First-principles data

1. LaLuSc2O6 [P-3m1]: SevenNet-0 (machine-learned potential) bulk modulus 151 GPa
2. BaZrO2F2 [R3m]: SevenNet-0 (machine-learned potential) bulk modulus 114 GPa
3. TaNbC2 [P-6m2]: PET-OMat-S (machine-learned potential) bulk modulus 270 GPa
4. Al4P3N [Amm2]: LDA bulk modulus 100 GPa
5. MgInAlO4 [R3m]: PBEsol bulk modulus 166 GPa
6. Ti4SiN3 [P63/mmc]: PET-OMat-S (machine-learned potential) bulk modulus 220 GPa
7. RhPtPb4 [Cmme]: MACE-MPA-0 (machine-learned potential) bulk modulus 72 GPa
8. SrCrO4 [I41/amd]: MACE-MPA-0 (machine-learned potential) bulk modulus 55 GPa
9. Nb4C3N [Pm-3m]: PET-OMAD-S (machine-learned potential) bulk modulus 272 GPa
10. Al4Se3S [P3m1]: PET-OMAD-S+D3(BJ) (machine-learned potential) bulk modulus 38 GPa
11. MgRu2 [Fd-3m]: PBEsol bulk modulus 181 GPa
12. C40 WSi2: PET-OMat-S (machine-learned potential) bulk modulus 214 GPa [experiment: WSi2 (I4/mmm): bulk modulus 222 GPa]
13. HfSSe [P3m1]: PBE+D3(BJ) bulk modulus 38 GPa
14. Na4PtO4 [I4/m]: MACE-MPA-0 (machine-learned potential) bulk modulus 38 GPa
15. MnNi4 [I4/mmm]: MEAM (force field) bulk modulus 175 GPa
16. cubic SrSnO3: PET-OMAD-S (machine-learned potential) bulk modulus 153 GPa
17. ScF3 [Pm-3m]: PET-MAD-S 1.6 (machine-learned potential) bulk modulus 95 GPa [experiment: bulk modulus 61 GPa (290 K, neutron powder diffraction)]
18. bcc Na: PBE+D4 bulk modulus 8 GPa [experiment: bulk modulus 6.3 GPa (293 K)]
19. MgGeAs2 [Pna21]: PET-OMat-S (machine-learned potential) bulk modulus 51 GPa
20. bcc Fe: BLYP bulk modulus 161 GPa [experiment: bulk modulus 169.8 GPa (bcc)]
21. Mg2PtLi [P63/mmc]: PET-OMAD-S (machine-learned potential) bulk modulus 64 GPa
22. Ta2TiVC4 [P2/m]: PET-OMAD-S (machine-learned potential) bulk modulus 282 GPa
23. In4PN3 [P-43m]: PBE bulk modulus 98 GPa
24. CoNi2Pt [P2/m]: EAM (force field) bulk modulus 201 GPa